Computed values

Al<sub>2</sub>Zn<sub>2</sub>Au<sub>5</sub> (space group C2/m, No. 12), (001) facet, film thickness 5.2 Å; HSE12s; calculated band gap 0.00 eV
GaIrY (space group Pnma, No. 62), (001) facet, film thickness 3.8 Å; DFT (r2SCAN); work function 2.72 eV
SrRh2SiGe (space group P4/nmm), (110) surface, 8.5 Å film; DFT (PBEsol); surface energy 1.23 J/m²
Mn2Fe (space group C2/m); hybrid DFT (HSE06); density of states within about 0.2 eV of the Fermi level 0.741 states/eV per atom
CoFe<sub>3</sub>Nb<sub>2</sub> (space group P6<sub>3</sub>/mmc, No. 194); DFT (r2SCAN); lattice constant a 4.887 Å; lattice constant c 7.892 Å
SnPd<sub>2</sub>Ti<sub>2</sub> (space group R-3m, No. 166), (10-11) facet, film thickness 7.4 Å; MACE-MPA-0 (machine-learned potential); surface energy 1.47 J/m²
tetragonal TiPbO<sub>3</sub>, Sr-for-Ti substitution, 1 of 8 replaced; DFT (r2SCAN); substitution energy 5.89 eV
Ir<sub>3</sub>Si, (101)-oriented film, thickness ≈ 11 Å, Rh substituted for the outermost Ir; hybrid DFT (HSE06); calculated band gap 0.00 eV
Mo<sub>5</sub>NbTa<sub>2</sub> (space group I4/mmm, No. 139), Hf-for-Nb substitution, 1 of 4 replaced; DFT (r2SCAN); density of states within about 0.4 eV of the Fermi level 0.592 states/eV per atom
Al<sub>3</sub>GaIn<sub>4</sub>P<sub>8</sub> (space group Cm, No. 8); hybrid DFT (HSE06); calculated widest gap near the Fermi level 2.040 eV; calculated gap between filled and empty levels 2.040 eV
Ga<sub>5</sub>P<sub>3</sub>As<sub>2</sub> (space group Cm, No. 8), Te-for-As substitution (site 2 of 2), 1 of 6 replaced; hybrid DFT (HSE06); calculated widest gap near the Fermi level 1.882 eV; calculated gap between filled and empty levels 0.000 eV [measured: undoped GaAs0.4P0.6 (alloy, F-43m): band gap = 2.1 eV (300 K)]
Ta3InB2 (space group P63/mmc), Nb substituting for Ta (3-fold site), 1 in 18; DFT (r2SCAN); density of states within about 0.4 eV of the Fermi level 0.278 states/eV per atom
LaPd6Cu6 (space group C2/m), neutral Cu vacancy (site 2 of 2), 26-atom cell, from the pure elements; hybrid DFT (HSE06) (remark: doubtful: it includes the strain energy of another functional's geometry); formation energy 1.09 eV
Ge<sub>2</sub>Bi<sub>2</sub>Te<sub>5</sub> (space group R3m, No. 160), Mg-for-Bi substitution (site 1 of 2), x_Mg = 12.5%; DFT (r2SCAN); calculated widest gap near the Fermi level 0.543 eV; calculated gap between filled and empty levels 0.000 eV
Ge3Ga2Si31 (space group Fmm2), middle pair; hybrid DFT (HSE06); calculated widest gap near the Fermi level 0.203 eV; calculated gap between filled and empty levels 0.000 eV
Ti3C2Si (space group P63/mmc), Li substituting for Ti (6-fold site), 5.56% Li; DFT (LDA); density of states within about 0.4 eV of the Fermi level 0.312 states/eV per atom
PdBa<sub>2</sub>PH (space group P2<sub>1</sub>/m, No. 11), (010) facet, film thickness 8.8 Å; hybrid DFT (HSE06); calculated band gap 1.58 eV
SnPb<sub>2</sub>STe<sub>2</sub> (space group P3m1, No. 156), (11-20) facet, film thickness 11.0 Å; DFT (r2SCAN); ionization potential 4.71 eV
Hf2CSe (space group P63/mmc); DFT (r2SCAN); lattice constant a 3.435 Å; lattice constant c 12.41 Å; density 11.73 g/cm³; mean distance to the nearest neighbour 2.420 Å; shortest distance between two atoms 2.304 Å [measured: a = 3.42 Å (powder, 303 K, X-ray diffraction)]
Ga<sub>9</sub>Cu<sub>2</sub>Y<sub>3</sub> (space group C2/m, No. 12); vdW-DF2; density of states within about 0.4 eV of the Fermi level 0.353 states/eV per atom
Sn<sub>3</sub>GeSi<sub>9</sub>C (space group Cm, No. 8); PET-OMat-S (machine-learned potential); shear modulus (Hill average) 40.78 GPa; Young's modulus (Hill average) 102.7 GPa; highest zone-centre vibration of the computed cell 677.0 cm⁻¹; energy of mixing from Ge4Si9C and Sn4Si9C in the Cm structure 7.610 meV/atom; Poisson's ratio (Hill average) 0.259; longitudinal speed of sound in a polycrystal 5.721 km/s
NiRu (space group P3m1, No. 156), (11-20) facet, film thickness 5.3 Å; HISS; calculated band gap 0.00 eV
Al<sub>2</sub>PtBa (space group R3m, No. 160); hybrid DFT (HSE06) (remark: doubtful: it includes the strain energy of another functional's geometry); formation energy -0.80 eV per atom
Ni<sub>2</sub>Se<sub>3</sub> (space group R-3c, No. 167), neutral native Se interstitial, 30 atoms per supercell; PBEsol+DMFT; largest lasting moment of a d shell in the paramagnet 0.182 μB; largest instantaneous moment of a d shell 1.079 μB
Pd3Se4 (space group C2/m), (110) surface, 10.9 Å film; rMS-RPBEl; work function 5.03 eV
In<sub>2</sub>ZnSr<sub>2</sub> (space group C2/m, No. 12), neutral vacant In site (next to 2 Zn), 30-atom supercell, elemental reference states; DFT (PBEsol); formation energy 1.36 eV
Ni<sub>2</sub>PdPtSi<sub>2</sub> (space group P4mm, No. 99), neutral Si-on-Pt antisite defect, 24 atoms per supercell; TASK; density of states within about 0.4 eV of the Fermi level 0.287 states/eV per atom
CuZr<sub>6</sub>As<sub>2</sub> (space group P-62m, No. 189); hybrid DFT (HSE06); calculated band gap 0.00 eV
Sn<sub>2</sub>Pb<sub>2</sub>MgS<sub>5</sub> (space group R3m, No. 160), (11-20) facet, film thickness 6.0 Å; hybrid DFT (HSE06); calculated smallest direct gap 1.101 eV
Ga<sub>2</sub>Mg, (0001)-oriented film, thickness ≈ 10 Å, Sn substituted for the outermost Ga; DFT (LDA); work function 4.73 eV
CaSr<sub>2</sub>BN<sub>3</sub> (space group P4/mmm, No. 123), (110) facet, film thickness 5.2 Å; hybrid DFT (HSE06); surface energy 0.52 J/m²
Sc<sub>4</sub>PbBa<sub>2</sub>O<sub>9</sub> (space group R-3m, No. 166); DFT (PBEsol); formation energy -3.07 eV per atom